Computed values

[DFT (r2SCAN)] body-centered tetragonal indium metal: atomic volume = 26.3 Å³ per atom; vs measured: volume 25.49 Å³/atom (diffraction)
[PBE0] pyrite-type nickel diselenide: atomic volume = 18.8 Å³ per atom; vs measured: volume 17.67 Å³/atom (diffraction)
[HSE06+D3] RbSc(SeO₃)₂ (P6₃mc): calculated minimum direct band gap = 5.94 eV; vs measured: optical gap 4.9 eV (298 K, UV-vis diffuse reflectance)
[revTPSS] orthorhombic dibarium silicate: calculated minimum direct band gap = 4.96 eV
[r²SCAN0] Rb₂CO₃ (dirubidium carbonate) (P2₁/c): E_form = -1.89 eV atom⁻¹; vs measured: formation enthalpy -269.6 kcal/mol (298 K)
[PBE0] K₃GdF₆ (P2₁/c): net magnetization = 0.70 Bohr magnetons per atom
[vdW-DF2] SnF₄ (stannic fluoride) (I4/mmm): length of lattice vector a = 4.192 Å, unit cell dimension c = 8.077 Å; vs measured: a = 4.05, c = 7.93 Å (tetragonal)
[HSE06+D3] crocoite (lead(II) chromate) (remark: D3 may have made this false): calculated energy band gap = 2.92 eV; vs measured: band gap 2.3 eV
[PBE+U] orthorhombic dysprosium ferrite: atomic volume = 11.6 Å³ per atom; vs measured: volume 11.31 Å³/atom (293 K, diffraction)
[rev-vdW-DF2] C15 RbBi₂: length of lattice vector a = 9.575 Å; vs measured: a = 9.609 Å (C15)
[PBE+D3] barringerite (diiron phosphide): elastic modulus C33 = 328 GPa, elastic modulus C44 = 122 GPa, elastic modulus C66 = 105 GPa
[PBE+D3] CsLu₇Se₁₁ (Cmce): atomic volume = 27.7 Å³ per atom; vs measured: volume 28.19 Å³/atom (293 K, diffraction)
[BLYP] A15 Cr₃Ir (remark: in its own antiferromagnetic order): net magnetization = 0.00 Bohr magnetons per atom
[rVV10] magnetite (ferrosoferric oxide) (Fd3̄m): net magnetization = 0.57 Bohr magnetons per atom; vs measured: saturation moment per atom 0.586 μB (inverse spinel, low temperature)
[HSE06+D3] CaF₂ (calcium difluoride) (Fm3̄m): TO(Γ) frequency = 264 1/cm; vs measured: zone-centre TO phonon 257 cm⁻¹ (fluorite, F1u mode, infrared)
[PET-OMat, Reuss's bound at 300 K, on a structure that the potential relaxed and DFT didn't] chromium aluminium carbide MAX phase (P6₃/mmc): bulk modulus = 164 GPa; vs measured: bulk modulus 165 GPa (powder, synchrotron X-ray diffraction in diamond-anvil cell)
[B3LYP] rock-salt tin monotelluride, r²SCAN-relaxed geometry: calculated energy band gap = 0.76 eV; vs measured: band gap 0.18 eV (NaCl type, 300 K)
[LAK] Zn2GeO4 (R-3): calculated minimum direct band gap = 2.64 eV; vs measured: band gap 4.68 eV
[PBE+U] BaV6O11 (P63/mmc): atomic volume = 11.2 Å³ per atom
[DFT (LDA)] rutile-type iridium(IV) oxide: local spin moment on Ir = 0.00 Bohr magnetons
[r²SCAN+rVV10] 2-manganese tetraphosphide: local spin moment on Mn = 0.00 Bohr magnetons
[rVV10] MgFe₂O₄ (magnesium ferrite) (Imma): calculated energy band gap = 0.00 eV
[rev-vdW-DF2] gamma′-trinickel aluminide: bulk modulus = 190 GPa; vs measured: bulk modulus 173.9 GPa (single crystal)
[r²SCAN+D3] rock-salt lead monotelluride: highest Γ phonon frequency (with NAC) = 118 1/cm, ωLO(Γ) = 118 1/cm; vs measured: zone-centre LO phonon 114 cm⁻¹ (NaCl type, 300 K)